First-principles data

hybrid DFT (HSE06) gives In2GaN3 [P3m1, #156] a calculated widest band gap in the vicinity of the Fermi level of 0.949 eV and a calculated energy separation between the highest filled and lowest empty states of 0.949 eV.
In experiments on undoped RbBr (rocksalt, Fm-3m), the band gap is 7.4 eV. hybrid DFT (HSE06) predicts that a neutral vacant Br site (Va_Br) in rock-salt RbBr (32-atom cell) has a calculated widest band gap in the vicinity of the Fermi level of 4.348 eV, a calculated energy separation between the highest filled and lowest empty states of 0.381 eV and a maximum local spin moment of 0.009 Bohr magnetons.
In the lab, unstrained AgCl (face-centred cubic, Fm-3m) shows a band gap of 3.3 eV. GFN1-xTB (tight binding) gives AgCl [Immm, #71] (under +3% of biaxial strain in the (110) plane) a calculated widest band gap in the vicinity of the Fermi level of 1.667 eV and a calculated energy separation between the highest filled and lowest empty states of 1.667 eV.
DFT (PBEsol) gives Y2Sc2InN5 [R3m, #160] a calculated widest band gap in the vicinity of the Fermi level of 0.522 eV and a calculated energy separation between the highest filled and lowest empty states of 0.522 eV.
HSE06@PBE predicts that BSb [F-43m, #216] has a calculated widest band gap in the vicinity of the Fermi level of 1.224 eV and a calculated energy separation between the highest filled and lowest empty states of 1.224 eV.
HSE06@PBE gives sinoite (Si2N2O) a calculated widest band gap in the vicinity of the Fermi level of 6.583 eV and a calculated energy separation between the highest filled and lowest empty states of 6.583 eV.
HSE06@PBE gives MgZnGeO4 [C2/m, #12] a calculated widest band gap in the vicinity of the Fermi level of 3.987 eV and a calculated energy separation between the highest filled and lowest empty states of 3.987 eV.
DFT-LDA gives B on the Ge site (B_Ge) in Ge3C5 [P-43m, #215] (1 in 24) a calculated widest band gap in the vicinity of the Fermi level of 1.266 eV and a calculated energy separation between the highest filled and lowest empty states of 0.000 eV.
HSE06@PBE gives a neutral O interstitial in α-CaAlF5 [C2/c] (28-atom cell) a calculated widest band gap in the vicinity of the Fermi level of 6.207 eV and a calculated energy separation between the highest filled and lowest empty states of 6.207 eV.
As measured, undoped SiO2 (phase not stated) has a band gap of 9.0 eV (300 K). LAK gives B on the Si site (B_Si) in low cristobalite (SiO2) (12.5% B) a calculated widest band gap in the vicinity of the Fermi level of 5.658 eV and a calculated energy separation between the highest filled and lowest empty states of 0.276 eV.
When undoped AlH3 (R-3c) is measured, the optical gap is 3.72 eV (powder, UV-vis diffuse reflectance absorption edge). DFT-LDA gives Ge on the Al site (Ge_Al) (site 2 of 2) in AlH3 [Pnnm, #58] (8.33% Ge) a calculated widest band gap in the vicinity of the Fermi level of 1.702 eV and a calculated energy separation between the highest filled and lowest empty states of 0.000 eV.
HSE06@PBE predicts that Au on the Mg site (Au_Mg) (site 3 of 3) in Mg2ZnO3 [P-6m2, #187] (1 in 16) (remark: doubtful) has a calculated widest band gap in the vicinity of the Fermi level of 1.722 eV.